Computed values

Task: estimate the r2SCAN+rVV10 result for tetragonal BaCoS₂ in #129.
Answer: volume 22.1 Å³/atom
In experiments on it, the volume is 23.32 Å³/atom (diffraction).

Q: What does r2SCAN+U give for cubic CaCoO₂ in #227?
A: The volume is 11.5 Å³/atom.

Q: What does PBE give for cubic TiFe₂ in #227 (spin polarization neglected)?
A: The volume is 12.2 Å³/atom.
When TiFe2 (P63/mmc) is measured, the volume is 13.00 Å³/atom (diffraction).

Task: estimate the r2SCAN result for hexagonal Sc₅Pt₃ in #193.
Answer: volume 19.4 Å³/atom

Task: estimate the r2SCAN result for monoclinic CrWO₄ in #13.
Answer: volume 10.6 Å³/atom

Task: estimate the PBE result for Cs5Pt4Tl in I-4.
Answer: volume 41.1 Å³/atom

Task: estimate the r2SCAN+rVV10 result for tetragonal Ca₂CdN₂ in #139.
Answer: volume 16.9 Å³/atom

Q: What does r2SCAN give for tetragonal SrGdNiO₄ in #107?
A: The volume is 12.2 Å³/atom.

Task: estimate the r2SCAN+U result for rhombohedral LiNiF₃ in #148.
Answer: volume 10.2 Å³/atom

Task: estimate the r2SCAN result for monoclinic Pd₂AsSe₃ in #4.
Answer: volume 19.8 Å³/atom

Task: estimate the HSEsol result for defect chalcopyrite CdGa2Te4 in I-4.
Answer: volume 31.4 Å³/atom
In the lab, it shows a volume of 31.32 Å³/atom (diffraction).

Q: What does HSE06 give for cubic AgTaXe₂I₆ in #225?
A: The volume is 41.3 Å³/atom.